Computed values

Crystal, Space group, System, Theory, Remark, Result, expt.
La2AsF2Cl, P4mm, -, PET-MAD-S 1.6 (machine-learned potential), -, lowest optical phonon frequency at Γ (imaginary shown as negative) 63.85 1/cm, -
ordered LiTa0.5Nb0.5O3, "C2, #5", -, PBE, -, electron effective mass 1.81 m_0, -
SnPb4SeTe4, "R3m, #160", -, AM05, -, calculated E_g (direct) 0.411 eV, -
Ge9Si2C5, Pm, -, PET-MAD-S 1.6 (machine-learned potential), -, compression modulus 80 GPa, -
Hf2ZrSiO8, "I-4m2, #119", constrained to the Hf2TiSiO8 lattice, PBE, -, harmonic average of the effective mass of holes over crystal directions 4.059 m_0, -
CoPdNiSi6, Imm2, +1.6% uniaxial strain along [010], PBEsol, -, N(E) within ~0.2 eV of E_F 0.183 states/eV per atom; energy relative to the unstrained structure 1.027 meV atom⁻¹; uniaxial stress (tension positive) 1.539 GPa, -
ordered Ba0.8Ca0.2O, "I4/mmm, #139", "+1.6% biaxial strain parallel to (100), zero out-of-plane strain", PBE, -, electron effective mass 0.53 m_0, -
CaF2-type CoSi2, -, -, LDA, -, compression modulus 202 GPa, "CoSi2 (Fm-3m): bulk modulus = 158 GPa (298 K, 660 Å film on Si(100), from fitted C11 and C12, Brillouin scattering)"
B2PN, "P-4m2, #115", -0.8% biaxial strain parallel to (001), GFN1-xTB (tight binding), -, cell volume per atom 8.8 Å3/atom, -
HfNb2Si3, Cmmm, -, PET-OMAD-S (machine-learned potential), without LO-TO splitting, maximum zone-center phonon frequency (no LO-TO splitting) 386 1/cm, -
ordered MnSe0.75Te0.25, -, "2D sheet, uniaxial strain ε_xx = -0.75%, x ∥ shortest lattice vector", WC, -, net magnetization 0.69 μ_B/atom, -
Si2GeO6, "C222, #21", -, WC, -, electron effective mass 0.68 m_0, -
hexagonal BaZrSe3, -, -, PBE, -, formation energy per atom -1.62 eV per atom, -
ordered Mg0.75Zn0.25O, "Cmmm, #65", -, GW (G₀W₀@PBE), -, calculated E_g (direct) 5.379 eV, -
Fe2CoPdNi4, "Pmmm, #47", -, LDA, -, calculated E_g 0.00 eV, -
wurtzite AlP, P63mc, +1% biaxial strain in the (0001) plane, MACE-MPA-0 (machine-learned potential), -, cell volume per atom 21.1 Å3/atom, -
Pt3Ge, "C2/m, #12", at p = 3 GPa, PBEsol, -, length of lattice vector a 7.776 Å; b 7.772 Å; c-axis length 5.454 Å; ρ 18.42 g cm⁻³; mean nearest-neighbour (NN) spacing 2.487 Å; d_min(Ge–first shell) 2.440 Å, -
Pb4C3Ge, "P-4m2, #115", -, r²SCAN, doubtful, N(E) within ~0.2 eV of E_F 0.155 states/eV per atom, -
cubic diamond (C), -, +2% biaxial strain parallel to (001), PBEsol, -, cell volume per atom 5.8 Å3/atom, "unstrained C (Fd-3m): volume = 5.67 Å³/atom (303 K, diffraction)"
Mg4ZnSe5, I4/m, -, PBE, -, cell volume per atom 20.6 Å3/atom, -
AlB2-type VB2, P6/mmm, -, r²SCAN, -, calculated E_g 0.00 eV, "band gap = 0 eV (a metal, no gap)"
Sn2PI, "Pmc2_1, #26", -2.25% biaxial strain parallel to (100), rev-vdW-DF2, -, Fermi-level density of states 0.220 states/eV per atom; energy relative to the unstrained structure 3.221 meV atom⁻¹; avg. in-plane stress (+ = tension) -0.760 GPa, -
InGaPAs, P-4m2, +1.5% biaxial strain in the (001) plane, LAK, -, harmonic average of the effective mass of holes over crystal directions 0.152 m_0; energy relative to the unstrained structure 3.573 meV atom⁻¹; avg. in-plane stress (+ = tension) 1.659 GPa, -
α-CsPbCl3, -, "+1.6% biaxial strain parallel to (001), zero out-of-plane strain", PBE, -, calculated E_g (direct) 2.271 eV, -